First-principles data

compound	symmetry	system	observed	method	remark	result
TiCaO$_{2}$Se	Pmm2	-	-	r2SCAN	-	formation energy per atom -2.6 eV per atom
magnesium silicon arsenide	R$\bar{3}$m	-	-	MACE-MPA-0 (machine-learned potential)	-	lowest optical phonon frequency at Γ (imaginary shown as negative) 121.2 cm⁻¹
Co2NiSi6	P-3m1	-	-	PBEsol	-	DOS within ~0.2 eV of E$_{F}$ 0.232 states/eV per atom
Al$_{3}$LuO$_{6}$	R3	-	-	SevenNet-0 (machine-learned potential)	-	elastic tensor component C$_{44}$ 95.78 GPa; Voigt-Reuss-Hill Poisson ratio ν$_{VRH}$ 0.280; longitudinal acoustic velocity (polycrystalline average) 7.301 km s⁻¹; polycrystalline shear wave velocity 4.034 km s⁻¹; Debye temperature Θ$_{D}$ from the average sound velocity 626.6 K
CoNi3Si4	R3	-	-	PBEsol	-	average volume per atom 11 Å3/atom
Sn$_{2}$PbBaO$_{6}$	Amm2	-	-	r2SCAN	-	lowest optical phonon frequency at Γ (imaginary shown as negative) -26.69 cm⁻¹
CrVZnO$_{4}$	Imma	-	-	r2SCAN	-	largest atomic spin magnetic moment 2.850 μ_B
antimony selenide	C2/m	-	Sb2Se3 (Pnma): volume = 27.09 Å³/atom (diffraction)	r2SCAN+D3(BJ)	-	average volume per atom 28 Å3/atom
Ti$_{4}$ZrN$_{5}$	I4/m	-4.5% uniaxial strain along [100], other dimensions held	-	GFN1-xTB (tight binding)	-	E$_{strained}$ − E$_{unstrained}$ 25.68 meV atom⁻¹; applied uniaxial stress (σ > 0 for tension) -21.52 GPa
PdCo	Cmmm	-1% uniaxial strain along [001]	unstrained PdCo (phase not stated): saturation moment per atom = 1.16 μB	PBEsol	-	magnetic moment 1.1 μB/atom
ScInO$_{3}$	R3c	-	-	HSE06	-	calculated band gap 4.4 eV
Sn$_{2}$S$_{3}$Se	P3m1	+1.5% biaxial strain in the (0001) plane	-	PET-OMAD-S+D3(BJ) (machine-learned potential)	-	average volume per atom 22 Å3/atom
Sn6SSe2Te3	C2/m	-	-	LDA	-	calculated band gap 0.0 eV
ZnMgO$_{2}$	P4/mmm	-	-	optB88-vdW	doubtful: it includes the strain energy of another functional's geometry	relative energy vs. R$\bar{3}$m ordering -3.388 meV atom⁻¹
silver tantalate	R$\bar{3}$c	-	-	r2SCAN	-	calculated band gap 2.3 eV
Ni$_{3}$PdGe$_{2}$Si$_{2}$	Pm	at 10 GPa	-	PBEsol	-	DOS within ~0.2 eV of E$_{F}$ 0.268 states/eV per atom